Computed values

When monoclinic Zn3Ta2O8 (zinc tantalum oxide) (C2/c) is calculated with hybrid DFT (HSE06), the calculated energy band gap is 5.40 eV. Measurements on Zn3Ta2O8 (C2/c) find a band gap of 4.5 eV (powder, UV-Vis diffuse reflectance). We ran hybrid DFT (HSE06) on triclinic GaVO4 (gallium vanadate) (P-1) and found that its calculated energy band gap is 4.82 eV. When monoclinic Li4Co5Ge3O16 (P2) is calculated with r2SCAN+U, the calculated energy band gap is 1.80 eV. When hexagonal ScTiN2 (scandium titanium nitride) (P63/mmc) is calculated with DFT (r2SCAN), the calculated energy band gap is 0.00 eV.